Calculated properties

rhombohedral SrGeTe2 in R-3m, cell parameters taken from CaGeTe2 | WC | calculated band gap E_g: 1.44 eV
trigonal YCa2S3 in P-3m1, under uniaxial strain of -3% in the [0001] direction | PET-OMat-S (machine-learned potential) | lowest ω_opt(Γ) (< 0 if imaginary): 119.5 cm-1
trigonal ScLaRb2S4 in P-3m1 | PBEsol | calculated band gap E_g: 2.00 eV
monoclinic Pt2HfS6 in C2/m | r2SCAN+rVV10 (remark: without LO-TO splitting) | highest-frequency Γ mode without LO–TO splitting: 353 cm-1
tetragonal PbZnCu2S4 in I-42m | r2SCAN+D3(BJ) | density of states within about 0.2 eV of the Fermi energy: 0.263 states/eV per atom
triclinic AlAcLi2TeSe2S in P1 | PBEsol (remark: doubtful) | effective mass of electrons: 0.56 m_e
AlTaO4 in Cmmm | LDA (remark: without LO-TO splitting) | highest-frequency Γ mode without LO–TO splitting: 859 cm-1
lonsdaleite Si, under uniaxial strain of +1% in the [0001] direction | PET-MAD-S 1.6 (machine-learned potential) (remark: without LO-TO splitting) | highest-frequency Γ mode without LO–TO splitting: 504 cm-1; vs measured: unstrained Si (4-layer polytype, P63/mmc): highest zone-centre phonon = 516 cm⁻¹ (powder, Raman at room temperature)